According to r²SCAN+D4, ZnAlBO<sub>4</sub> [I-4] has a calculated band gap of 4.80 eV.
According to HSE06, SrZnGa2O5 [C2] has a calculated band gap of 3.43 eV.
At the HSE06+BSE level, Cs2ThI6 [P-3m1, no. 164] (remark: doubtful) shows a binding energy of the lowest direct exciton of 1.085 eV, an energy of the lowest bright exciton of 3.057 eV and a refractive index at 589 nm with excitons of 2.218.
At the HSE06 level, TiNiCu [I4mm] (remark: doubtful: the k-mesh, or the interpolation on it, may be too coarse) shows a density of states within about 0.2 eV of the Fermi level of 0.305 states/eV per atom and a mean Fermi velocity of 5.223 10⁵ m/s.
According to PBEsol, AuPdCuSn [I-4m2] has a lowest optical phonon at the zone centre (negative if imaginary) of 60.08 cm⁻¹, a resistivity from phonons at 300 K (in the basal plane) of 18.65 μΩ cm, a resistivity from phonons at 300 K (along c) of 15.27 μΩ cm, an electron-phonon coupling constant λ of 0.685 and an electrons' mean free path at 300 K of 5.575 nm.
According to PBEsol, AuGaSe2 [C2] has a shear modulus (Hill average) of 14.37 GPa, a Young's modulus (Hill average) of 38.41 GPa, a Poisson's ratio (Hill average) of 0.337, a longitudinal speed of sound in a polycrystal of 2.763 km/s and a transverse speed of sound in a polycrystal of 1.371 km/s.
At the PBEsol level, Ni<sub>2</sub>AuSn [I4/mmm] shows a volume of 14.2 Å³ per atom.
According to HSE06, Ni<sub>5</sub>Cu [P4/mmm] has a lowest optical phonon at the zone centre (negative if imaginary) of 102.8 cm⁻¹.
At the PBEsol level, KAgO2 [C2/c] shows a static dielectric constant of 6.4.
At the r2SCAN level, GaAl3N4 [R-3m] (-1.5% uniaxial strain along [1-100]) shows a volume of 8.4 Å³ per atom.
According to EAM (force field), PdPt5Ag2 [Immm] (+1.6% uniaxial strain along [001], other dimensions held) (remark: without LO-TO splitting) has a highest zone-center phonon frequency of 214 cm⁻¹.
According to HLE17, CaMg3Ta2N6 [P1] has a mean electron effective mass of 1.38 electron masses.
According to PET-OMat-S (machine-learned potential), Nb<sub>5</sub>Ru [Cmmm] (remark: without LO-TO splitting) has a highest zone-center phonon frequency of 247 cm⁻¹.
At the PBEsol level, SrHfP<sub>2</sub> [R-3m] shows a resistivity at 300 K of 32.0 μΩ cm.
According to r2SCAN, AgZn<sub>2</sub>Al [I-4m2] has a calculated band gap of 0.00 eV.
At the LDA level, TaVMoCu [F-43m] shows a volume of 14.1 Å³ per atom.
According to MS-PBEl, Cs<sub>2</sub>AgAuTiS<sub>4</sub> [C222] (at 2 GPa) has a volume of 27.0 Å³ per atom.
According to PBEsol, Zr<sub>2</sub>V<sub>2</sub>C<sub>3</sub>Si [Imm2] has a calculated band gap of 0.00 eV.
Experimentally, GaAl2N3 (alloy, P63mc) has a band gap of 4.87 eV (film, optical transmittance and reflectance). At the r2SCAN level, GaAl<sub>2</sub>N<sub>3</sub> [P-3m1] (applied [0001]–[1-100] shear of +3.6%) shows a calculated band gap of 3.27 eV.
According to r²SCAN+SOC, W<sub>2</sub>VC<sub>3</sub> [Cm] has a density of states within about 0.2 eV of the Fermi level of 0.542 states/eV per atom.
When BaS2 (C2/c) is measured, the volume is 29.04 Å³/atom (diffraction). According to LC-ωPBE, BaS2 [Immm] has a volume of 30.2 Å³ per atom.
At the r²SCAN+rVV10 level, GeSb<sub>2</sub>Te<sub>4</sub> [R3m] ((0001) in-plane biaxial strain of +1%) shows a strain normal to the (0001) plane of -0.854 %.
When Cu2O (Pn-3m) is measured, the volume is 12.96 Å³/atom (diffraction). At the r²SCAN+D4 level, cuprite Cu<sub>2</sub>O shows a volume of 12.6 Å³ per atom.
According to PBEsol, B<sub>5</sub>N<sub>3</sub>PAs [Imm2] has a formation energy of -0.37 eV per atom.
According to TM, ordered Ga<sub>0.6</sub>Al<sub>0.4</sub>As<sub>0.8</sub>Sb<sub>0.2</sub> [R3m] (remark: doubtful: the cell isn't fully relaxed) has a formation energy of -0.28 eV per atom.
As measured, InPO4 (Cmcm) has a bulk modulus of 97 GPa (powder, synchrotron XRD in a diamond anvil cell). According to B3LYP, InPO<sub>4</sub> [F-43m] has a bulk modulus of 96 GPa.
At the HSE06 level, RbK2ScCl6 [R-3, no. 148] shows a volume of 32.8 Å³ per atom.
According to r2SCAN, Ga<sub>2</sub>BiSbO<sub>8</sub> [Immm] has a formation energy of -1.57 eV per atom.
At the optB88-vdW level, Sn2Ge3Si3 [Cm] (remark: doubtful: it includes the strain energy of another functional's geometry) shows a formation energy of 0.10 eV per atom.
According to LAK, Hf2Ag [I4/mmm] has a volume of 21.5 Å³ per atom.
According to TM, Ti<sub>3</sub>AlN<sub>2</sub> MAX phase (cell parameters taken from Ti<sub>3</sub>GaN<sub>2</sub>) has a density of states within about 0.4 eV of the Fermi level of 0.446 states/eV per atom.
Experimentally, ZnGeAs2 (I-42d) has a formation enthalpy of -73.2 kJ/mol. According to PBEsol+D3(BJ), chalcopyrite ZnGeAs<sub>2</sub> has a formation energy of -0.04 eV per atom.